Within r2SCAN, Sr3InO (Pm-3m) is found to have a density of states within about 0.2 eV of the Fermi level of 0.844 states/eV per atom, a Drude plasma energy (mean over directions) of 3.108 eV and a resistivity times mean free path, ρλ (mean over directions) of 21.61 10⁻¹⁶ Ω m².
Within SG4, AlYSi2O7 (No. 5) is found to have a calculated band gap of 4.84 eV.
the francium cesium scandium fluoride Fr2CsScF6 (No. 87) was studied in PBEsol (remark: doubtful: the cell is unstable against strain in DFT), where its elastic constant C11 equals 42.20 GPa, its elastic constant C12 equals 26.11 GPa, its elastic constant C13 equals 22.13 GPa, its elastic constant C33 equals 63.40 GPa and its elastic constant C44 equals -17.51 GPa.
Al5As2Sb3 (No. 166) was studied in PBEsol, where its lowest optical phonon at the zone centre (negative if imaginary) equals 48.11 cm⁻¹.
spinel Ga2ZnO4 (No. 227) (+3% axial strain along [110] at fixed cross-section) was studied in PBEsol, where its energy relative to the unstrained cell equals 8.734 meV/atom and its uniaxial stress, positive in tension equals 8.784 GPa.
the Zr-Mo compound Zr3Mo (No. 71) was studied in HSE06, where its volume equals 21.1 Å³/atom.
ZrSSe (No. 11) was studied in GW (G0W0@PBE), where its calculated smallest direct gap equals 1.540 eV.
the La-Hg-Al compound LaHg3Al (No. 107) was studied in r2SCAN (remark: without LO-TO splitting), where its top optical phonon equals 295 cm-1.
Within PBEsol, the Rh-Zn compound Rh3Zn (No. 221) is found to have a phonon-limited resistivity at 300 K of 19.2 μΩ cm.
Within PBEsol, the Sr-Au-Zn compound Sr2AuZn (No. 160) (remark: without LO-TO splitting) is found to have a top optical phonon of 171 cm-1.
Within PBEsol, Ta5Fe (P4/mmm) (+1.2% biaxial strain in the (100) plane) is found to have a volume of 16.6 Å³/atom.
Within SevenNet-l3i5 (machine-learned potential), the nickel oxide NiO (No. 166) (-0.75% axial strain in the [11-20] direction) is found to have a volume of 9.4 Å³/atom. Measurements on unstrained NiO (Fm-3m) find a volume of 9.08 Å³/atom (diffraction).
Within HSE06, the Sr-Zn compound Sr4Zn (No. 139) is found to have an energy of formation of -0.04 eV/atom.
Y2ScInN4 (Pmmm) was studied in PBEsol (remark: without LO-TO splitting), where its top optical phonon equals 590 cm-1.
O1-NiO2 (P-3m1) was studied in HSE06+D3 (remark: without LO-TO splitting), where its top optical phonon equals 711 cm-1.
the cobalt carbide Co2C (No. 58) was studied in PBEsol, where its lowest optical phonon at the zone centre (negative if imaginary) equals 144.5 cm⁻¹.